compound, space group, case, functional, remark, result, measured
trigonal HfZr₂S₆, P3̄1m, "sheet, 3-layer slab", PET-MAD-S 1.6+D3(BJ) (machine-learned potential), -, cleavage energy 0.37 J/m², -
tetragonal La₂Y₂Ge₂O, I4/mmm, -, DFT (r2SCAN), -, V/N 24.4 Å³ per atom, -
orthorhombic Zn₃S₂Se(1 1 0), Cmc2₁, 7.6 Å slab, HSE12s, -, calculated energy gap 3.70 eV, -
CrB-type ZrSi, -, "nickel substituting for silicon (Ni_Si), 1/12 substitution", DFT (r2SCAN), -, "near-Fermi-level density of states (DOS, window half-width ≈ 0.4 eV) 0.420 states/eV per atom", -
enargite-type Cu₃PSe₄, -, "lead substituting for phosphorus (Pb_P), 1/4 substitution", hybrid DFT (HSE06), -, calculated width of the largest electronic gap close to E_F 0.630 eV; calculated energy separation between the highest filled and lowest empty states 0.000 eV, "undoped Cu3PSe4 (Pmn21): band gap = 1.4 eV (powder, 295 K, diffuse reflectance)"
monoclinic ordered Cd₀.₄Hg₀.₂Zn₀.₄Te, Cm, "neutral cadmium monovacancy (V_Cd) (site 2 of 2), relative to the pure elements, supercell of 30 atoms", PET-OMat-S (machine-learned potential), -, defect formation enthalpy ΔH_f 1.97 eV, -
monoclinic GeTe, P2₁, -, HSE06+D3(BJ), -, calculated energy gap 0.00 eV, "GeTe (R3m): optical gap = 0.8 eV (crystalline, approximate absorption edge, probably Burstein-shifted above the true gap)"
monoclinic K₂AcBiTe₄, P2/m, -, DFT-PBEsol, -, calculated energy gap 1.34 eV, -
rhombohedral Ca₂MnI₆, R3̄, -, r2SCAN+rVV10, doubtful, electron effective mass 2.53 mₑ, -
orthorhombic Cu₂GeSeTe₂(0 1 0), Imm2, 12.3 Å slab, DFT (r2SCAN), doubtful, "near-Fermi-level density of states (DOS, window half-width ≈ 0.2 eV) 0.270 states/eV per atom", -
tetragonal KLi₂SbSe₄(1 0 0), I4̄2m, 10.5 Å slab, hybrid DFT (HSE06), -, surface energy γ 0.21 J/m², -
monoclinic Sr₂HfSe₄, P2₁/m, -, BEEF-vdW, doubtful: it includes the strain energy of another functional's geometry, formation energy per atom -1.69 eV per atom, -
monoclinic Cu₈In₆Sn₆Bi₃Sb, Pm, -, hybrid DFT (HSE06), -, calculated energy gap 0.00 eV, -
Ti4C3O, Cmmm, "neutral C vacancy (site 2 of 2), 32-atom cell", PBEsol+DMFT, -, largest lasting magnetic moment of any d shell in the paramagnetic regime 0.086 μ_B; max. instantaneous d moment 1.513 μ_B, -
FeAl2, Fd-3m, "neutral Fe vacancy, 24-atom cell, Al-rich", DFT (r2SCAN), -, defect formation enthalpy ΔH_f -0.32 eV, -
hexagonal Gd₆FeBi₂, P6̄2m, "antimony substituting for bismuth (Sb_Bi), 1/6 substitution", DFT (r2SCAN), -, "near-Fermi-level density of states (DOS, window half-width ≈ 0.4 eV) 0.667 states/eV per atom; spin polarisation near the Fermi level 8.50 %; net μ_spin per cell 145.1 μ_B; highest spin magnetic moment among all atomic sites 7.540 μ_B", -